First-principles data

According to BEEF-vdW, calcium arsenide (P-3m1) (remark: doubtful: it relaxed to a cell whose proportions differ from the given one's by over 8%) has a volume of 29 Å³/atom. At the DFT-LDA level, A15 trimolybdenum silicide shows a volume of 14 Å³/atom. Measurements on it find a volume of 14.61 Å³/atom (diffraction). At the DFT (PBEsol) level, scheelite-type zirconium germanate (+1.5% (001) biaxial strain) shows a volume of 11 Å³/atom. When unstrained ZrGeO4 (I41/a) is measured, the volume is 10.41 Å³/atom (diffraction). At the BEEF-vdW level, BaMg3O4 (Cmmm) shows a volume of 13 Å³/atom. At the rigid-ion Morse (force field) level, Mg4ZnO5 (I4/mmm) (+2.4% biaxial strain in the (001) plane) shows a volume of 10 Å³/atom. At the HSE12s level, Ni2Ag3 (R-3m) (remark: doubtful) shows a volume of 16 Å³/atom. According to r2SCAN meta-GGA, Ta2W3C5 (Amm2) has a volume of 11 Å³/atom. According to DFT (PBEsol), Ag1 Ca10 Cu1 (I4/mmm) has a volume of 34 Å³/atom. At the r2SCAN meta-GGA level, Ge1 Pd1 Ru1 (P6_3/mmc) shows a volume of 14 Å³/atom. At the N12 level, Ni2ZnGe (P4/mmm) shows a volume of 12 Å³/atom. At the PET-OMat-S+D3(BJ) (machine-learned potential) level, As1 Ga1 Sr1 (P3m1) shows a volume of 25 Å³/atom. According to r2SCAN meta-GGA, potassium nitrate (R3m) has a volume of 15 Å³/atom. Measurements on KNO3 (R3m) find a volume of 15.53 Å³/atom (298 K, diffraction). At the PET-OMAD-S (machine-learned potential) level, Be1 S1 Te2 Zn2 (P6_3mc) (+3% (11-20) biaxial strain) shows a volume of 24 Å³/atom. According to rigid-ion Morse (force field), zinc silicate-II has a volume of 11 Å³/atom. In experiments on Zn2SiO4 (R-3), the volume is 12.46 Å³/atom (diffraction). According to PET-OMat-S (machine-learned potential), Cd1 Mg4 O6 Zn1 (P-3m1) has a volume of 10 Å³/atom. According to DFT (PBEsol), Fe5 Ni1 (P4/mmm) (remark: not the ground state) has a volume of 11 Å³/atom.